| Crystal | Space group | experimental value | Method | Remark | Result |
|---|---|---|---|---|---|
| SrB2O4 | Pbcn, No. 60 | volume 12.26 Å³/atom (293 K, diffraction) | the RPA on the volume (on r²SCAN's orbitals) | - | volume in the random-phase approximation 12.16 Å³/atom |
| intermetallic La4Pd3Pb4 | R3, No. 146 | - | DFT (r2SCAN) | - | theoretical density 9.09 g/cm³; energy above the convex hull of competing phases 206 meV atom⁻¹; cohesive energy per atom 4.21 eV atom⁻¹; density of states at the Fermi level 0.61 per eV per atom |
| (NH4)2(HSO4)(H2PO4) | P2_1, No. 4 | - | r²SCAN+rVV10 | - | bulk modulus 26 GPa |
| intermetallic NdCo9Ga4 | I4/mcm, No. 140 | - | r²SCAN+DMFT at 600 K with a fixed double counting | 4f levels left out; 4f moments left out | magnetic-ion contribution to the states at the poorer edge of the DMFT gap (0 if there is no gap or a wide band sets it) 0.00 %; mean long-time local moment on cobalt in dynamical mean-field theory 0.41 μ_B |